DFT results

Task: estimate the PBE0 result for GeSi3 [Cm] (+2% uniaxial strain along [001]).
Answer: computed band gap Eg 1.60 eV

Task: estimate the GW (G0W0 from PBE) result for In2PAs [P-4m2].
Answer: computed band gap Eg 0.59 eV

Q: What does HSE03 give for Cu2PbO2 [C2/c]?
A: The computed band gap Eg is 1.41 eV.
When it is measured, the band gap is 1.7 eV (powder, optical measurement).

Q: What does r²SCAN0 give for rhombohedral lanthanum aluminum oxide [R-3c, rhombohedral] (+2% biaxial (0001) strain at constant perpendicular cell length)?
A: The computed band gap Eg is 6.76 eV.
In experiments on unstrained LaAlO3 (R-3c), the band gap is 5.6 eV (single crystal, optical measurement).

Task: estimate the DFT-HSE06 result for Zn2Pb2S3Te [P3m1, trigonal].
Answer: computed band gap Eg 1.43 eV

Task: estimate the HSE06@PBE result for Ba2ZrPbO6 [P4/mmm] (+2.4% biaxial strain in the (001) plane).
Answer: computed band gap Eg 1.62 eV

Task: estimate the HSE06@PBE result for ZnTe [F-43m].
Answer: computed band gap Eg 2.23 eV
When it is measured, the band gap is 2.26 eV (bulk).

Q: What does GW (G0W0 from LDA) give for Al3SbAs2 [P3m1, trigonal] (+4.5% [11-20]/[1-100] shear strain)?
A: The computed band gap Eg is 0.74 eV.

Task: estimate the PBE0@PBE result for NbTaLi2O6 [C2, monoclinic] (under uniaxial strain of +2% in the [010] direction).
Answer: computed band gap Eg 6.46 eV

Task: estimate the HSE03 result for SnGeO4 [Cmmm] (+2% biaxial strain in the (001) plane).
Answer: computed band gap Eg 2.40 eV

Q: What does PBE0@PBE give for a 2D sheet of InS (indium monosulfide) (ε_biax = +0.75% in plane)?
A: The computed band gap Eg is 3.31 eV.

Q: What does revPBE give for a sheet of InGaSeTe?
A: The computed band gap Eg is 1.87 eV.